Calculated properties

At the GW (G0W0@PBE) level, Mg3ZnO4 [Pm-3m] (-3% biaxial strain in the (001) plane) shows a theoretical band gap of 4.54 eV.
At the r²SCAN level, L12 TaCo₃ (uniaxially strained by +2% along [001], zero transverse strain) shows a mean density of states in a window of roughly ±0.2 eV centred on EF of 0.709 states/eV per atom, an average Fermi velocity of 2.930 10⁵ m/s, a direction-averaged ωp of 4.342 eV, an in-plane Drude plasma frequency of 4.309 eV, a c-axis Drude plasma frequency of 4.407 eV and an orientationally averaged ρλ figure of merit of 11.01 10⁻¹⁶ Ω m².
At the r²SCAN level, B2 ScRu shows a mean density of states in a window of roughly ±0.2 eV centred on EF of 0.804 states/eV per atom and an average Fermi velocity of 5.849 10⁵ m/s.
According to r²SCAN, Ge₃Si [P-4m2] has a theoretical minimum direct band gap of 0.895 eV.
At the PBEsol+D3(BJ) level, vacancy-ordered double perovskite Rb2SnCl6 [Fm-3m] (at 1.5 GPa) shows a theoretical band gap of 2.28 eV. Experimentally, Rb2SnCl6 (Fm-3m) at ambient pressure has an optical gap of 4.42 eV (powder, diffuse reflectance).
According to LAK, Ca3NSb [Pm-3m] has a theoretical minimum direct band gap of 0.692 eV.
At the GLLB-SC level, antifluorite disodium telluride (P = 4.5 GPa) shows a theoretical minimum direct band gap of 4.993 eV.
At the PBEsol level, B1 lithium chloride (biaxially strained by +1.2% in the (001) plane) (remark: doubtful) shows a mh* (harmonic average over directions) of 1.109 m_e.